First-principles data

| Crystal | Space group | Method | Result | measured |
|---|---|---|---|---|
| Ca2Pt3Zn | R-3m | DFT (r2SCAN) | resistivity at 300 K with current parallel to a 18 μΩ-cm; c-axis resistivity at 300 K 11 μΩ-cm | - |
| Zr$_3$S | Cmcm | DFT (r2SCAN) | resistivity at 300 K with current parallel to a 60 μΩ-cm; ρ$_b$(300 K) 63 μΩ-cm; c-axis resistivity at 300 K 79 μΩ-cm | - |
| Hf$_3$N | P6$_3$22 | DFT (r2SCAN) | resistivity at 300 K with current parallel to a 120 μΩ-cm; c-axis resistivity at 300 K 39 μΩ-cm | - |
| Rh$_5$Zn$_4$Ga | P4/mmm | DFT (r2SCAN) | resistivity at 300 K with current parallel to a 4.3 μΩ-cm; c-axis resistivity at 300 K 6.3 μΩ-cm | - |
| ScCuGe | P$\bar{6}$2m | DFT (r2SCAN) | resistivity at 300 K with current parallel to a 62 μΩ-cm; c-axis resistivity at 300 K 22 μΩ-cm | - |
| YRh4B4 | P42/nmc | DFT (r2SCAN) | resistivity at 300 K with current parallel to a 66 μΩ-cm; c-axis resistivity at 300 K 99 μΩ-cm | - |
| La$_3$RhIn$_3$Sn$_2$ | P$\bar{6}$2m | PBEsol with spin–orbit coupling | resistivity at 300 K with current parallel to a 53 μΩ-cm; c-axis resistivity at 300 K 37 μΩ-cm | - |
| lanthanum cobalt oxyphosphide | P4/nmm | DFT-PBEsol | resistivity at 300 K with current parallel to a 19 μΩ-cm; c-axis resistivity at 300 K 1300 μΩ-cm | resistivity = 250 μΩ cm (polycrystal, 60% dense, 300 K, four-probe) |
| LuPtIn | P-62m | DFT (r2SCAN) | resistivity at 300 K with current parallel to a 54 μΩ-cm; c-axis resistivity at 300 K 21 μΩ-cm | - |
| Ni$_2$AuSn$_4$ | R$\bar{3}$m | DFT (r2SCAN) | resistivity at 300 K with current parallel to a 8.0 μΩ-cm; c-axis resistivity at 300 K 19 μΩ-cm | - |
| Hf$_4$Al$_3$ | P6/mmm | PBEsol with spin–orbit coupling | resistivity at 300 K with current parallel to a 34 μΩ-cm; c-axis resistivity at 300 K 14 μΩ-cm | - |
| vanadium aluminum carbide MAX phase | P6$_3$/mmc | DFT (r2SCAN) | resistivity at 300 K with current parallel to a 14 μΩ-cm; c-axis resistivity at 300 K 62 μΩ-cm | resistivity = 25 μΩ cm (300 K), resistivity = 25 μΩ cm (211 MAX phase, 300 K) |
| PrZn$_3$ | Pnma | DFT (r2SCAN) | resistivity at 300 K with current parallel to a 91 μΩ-cm; ρ$_b$(300 K) 100 μΩ-cm; c-axis resistivity at 300 K 83 μΩ-cm | - |
| CaNiRuB$_2$ | I$\bar{4}$m2 | DFT (r2SCAN) | resistivity at 300 K with current parallel to a 32 μΩ-cm; c-axis resistivity at 300 K 320 μΩ-cm | - |
| Mn$_3$SnGe$_2$ | P6/mmm | DFT-PBEsol | resistivity at 300 K with current parallel to a 150 μΩ-cm; c-axis resistivity at 300 K 28 μΩ-cm | - |
| Li$_2$IrSi$_3$ | P6$_3$/mmc | DFT (r2SCAN) | resistivity at 300 K with current parallel to a 42 μΩ-cm; c-axis resistivity at 300 K 22 μΩ-cm | - |
| LaPdCuAl$_5$ | Imm2 | DFT (r2SCAN) | resistivity at 300 K with current parallel to a 16 μΩ-cm; ρ$_b$(300 K) 26 μΩ-cm; c-axis resistivity at 300 K 20 μΩ-cm | - |
| D019 ZrNi$_3$ | P6$_3$/mmc | DFT (r2SCAN) | resistivity at 300 K with current parallel to a 26 μΩ-cm; c-axis resistivity at 300 K 16 μΩ-cm | - |
| Nb$_3$P | P4$_2$/n | DFT-PBEsol | resistivity at 300 K with current parallel to a 140 μΩ-cm; c-axis resistivity at 300 K 160 μΩ-cm | - |
| SrZnSn | P63/mmc | PBEsol with spin–orbit coupling | resistivity at 300 K with current parallel to a 54 μΩ-cm; c-axis resistivity at 300 K 250 μΩ-cm | - |
| TaIrGa | P$\bar{6}$2m | DFT (r2SCAN) | resistivity at 300 K with current parallel to a 92 μΩ-cm; c-axis resistivity at 300 K 42 μΩ-cm | - |
| Ba$_3$Nb$_2$O$_7$ | I4/mmm | DFT (r2SCAN) | resistivity at 300 K with current parallel to a 14 μΩ-cm; c-axis resistivity at 300 K 230 μΩ-cm | - |
| Y$_2$HfN$_3$ | Immm | DFT (r2SCAN) | resistivity at 300 K with current parallel to a 16 μΩ-cm; ρ$_b$(300 K) 16 μΩ-cm; c-axis resistivity at 300 K 16 μΩ-cm | - |
| YNiC$_2$ | Amm2 | DFT (r2SCAN) | resistivity at 300 K with current parallel to a 34 μΩ-cm; ρ$_b$(300 K) 86 μΩ-cm; c-axis resistivity at 300 K 140 μΩ-cm | - |